Benchmark for C6H6ClN3 (P21/c)

Volume: calculated: r2SCAN+rVV10 10.49 Å³/atom | expt.: 11.21 Å³/atom (298 K, diffraction)